{"formula": "Cl5Cs2Ni", "sg": "I4mm", "case": "(100)-oriented surface, 10.8 Å film", "xc": "DFT-HSE06", "theoretical energy band gap [eV]": 1.75}
{"formula": "Al2NP", "sg": "Cm", "xc": "PBEsol+D3", "remark": "doubtful: it includes the strain energy of another functional's geometry", "formation enthalpy [eV per atom]": -0.97}
{"formula": "Ba5S6Sn", "sg": "C2/m", "case": "(010)-oriented surface, 6.6 Å film", "xc": "r2SCAN+SOC", "ionization potential [eV]": 2.88}
{"formula": "Cl5Cs4Tl", "sg": "I4", "case": "neutral interstitial Tl (Tl_i), 40-atom cell", "xc": "DFT-PBEsol", "total magnetic moment per cell [μB]": 1, "largest local spin magnetic moment μ_spin [μB]": 0.173}
{"formula": "S4SnTi", "sg": "P3m1", "case": "neutral S-on-Sn antisite defect (SSn) (site 2 of 2), 36-atom cell, from the pure elements", "xc": "PET-OMat-S+D3(BJ) (machine-learned potential)", "E_f [eV]": 2.44}
{"formula": "Ag2Cu5Ni", "sg": "Pmmm", "case": "neutral interstitial C atom (C_i), 32-atom cell, from the pure elements", "xc": "TM", "remark": "doubtful: it includes the strain energy of another functional's geometry", "E_f [eV]": 1.31}
{"formula": "MgZr5In6", "sg": "P-1", "case": "Hf substituting for Zr (next to 8 In, 1 Mg and 3 Zr), 1 in 10", "xc": "DFT-PBEsol", "DOS within ~0.4 eV of EF [states/eV per atom]": 0.602}
{"formula": "cerium gallate (CeGaO3)", "sg": "Pnma", "xc": "optPBE-vdW", "total magnetic moment per atom [Bohr magnetons per atom]": 0.20}
{"formula": "KSe2Tl", "sg": "I4/mcm", "xc": "HSE12s+SOC", "theoretical energy band gap [eV]": 1.90}
{"formula": "ordered Na1.5Li0.5MnBr2Cl2", "sg": "Pm", "xc": "SCAN", "theoretical energy band gap [eV]": 3.08}
{"formula": "BLa2Pd6", "sg": "P-3m1", "case": "(0001)-oriented surface, 5.3 Å film", "xc": "DFT-PBEsol", "DOS within ~0.2 eV of EF [states/eV per atom]": 0.345}
{"formula": "Mg2Cd3Se2Te3", "sg": "Cm", "case": "Bi substituting for Te (site 2 of 3), 1 in 9", "xc": "DFT (LDA)", "remark": "doubtful: it includes the strain energy of another functional's geometry", "substitution energy E_sub [eV]": 1.93}
{"formula": "Ag4Cu", "sg": "P4/mmm", "xc": "DFT (LDA)", "remark": "doubtful: it includes the strain energy of another functional's geometry", "formation enthalpy [eV per atom]": 0.06}
{"formula": "gallium monosulfide (GaS)", "sg": "R-3m", "case": "Fe atom occupying a S lattice site (FeS), 1 in 26", "xc": "rVV10", "remark": "doubtful", "theoretical widest DOS gap near the Fermi level EF [eV]": 0.330, "lab value": "GaS (3-layer polytype, R-3m): band gap = 2.55 eV (film, room-temperature photoluminescence)"}
{"formula": "BeNa2Se4Si", "sg": "I-4", "xc": "PET-OMat-S (machine-learned potential)", "average volume per atom [Å³/atom]": 24.2}
{"formula": "BiSb3Se4Te2", "sg": "Cm", "case": "two-dimensional structure, 2 layers", "xc": "HSE06+D3", "remark": "doubtful", "ionization potential [eV]": 5.72}